Calculated properties

Formula  Symmetry  Case  Method  Remark  Result  experimental value
Ge₂As₂Te₅  P-3m1  under biaxial strain of +1.6% in the (0001) plane, other dimensions fixed  LDA  doubtful: the gap is so narrow that the bands may be crossed or inverted  calculated band gap 0.11 eV  -
ordered W₀.₅Mo₀.₅Se₂  P-6m2  biaxial ε∥ = +3.6%, (0001) plane  GFN1-xTB (tight binding)  -  lowest optical phonon at the zone centre (negative if imaginary) 15.92 cm⁻¹  -
KSrLaWO₆  F-43m  -  revPBE  doubtful  electron effective mass 0.72 electron masses  -
Rb₂SeCl₃I₃  R3m  pressurized to 4 GPa  PBE+D3(BJ)  -  calculated band gap 0.71 eV  -
TaTi5C4Si2  P-3m1  -  PET-OMat-S (machine-learned potential)  without LO-TO splitting  highest zone-center phonon 666 cm⁻¹  -
MgPb2S2Se  Immm  -  PET-MAD-S 1.6 (machine-learned potential)  -  lowest optical phonon at the zone centre (negative if imaginary) 48.79 cm⁻¹  -
Na₂OsO₄  P-62m  under biaxial strain of -3.6% in the (0001) plane, other dimensions fixed  PBE  -  calculated band gap 0.20 eV  -
SnGeC2  Cm  +1% biaxial strain in the (001) plane  PET-MAD-S 1.6 (machine-learned potential)  -  energy relative to the unstrained cell 3.462 meV/atom; mean in-plane stress, positive in tension 3.884 GPa  -
VAu₄  I4/m  under biaxial strain of +2.4% in the (110) plane, other dimensions fixed  LDA  -  magnetic moment 0.38 μB per atom  unstrained VAu4 (I4/m): saturation moment per atom = 0.2013 μB (pulsed-field magnetization)
ordered Al₁.₅Ga₀.₅O₃  Cm  -  PBEsol  without LO-TO splitting  highest zone-center phonon 796 cm⁻¹  -
anatase-type zirconium(IV) oxide  I4₁/amd  -  PBEsol  -  volume 14.2 Å³ per atom  ZrO2 (P21/c): volume = 11.70 Å³/atom (diffraction)
HfWCN  P3m1  -  SevenNet-l3i5 (machine-learned potential)  -  volume 11.1 Å³ per atom  -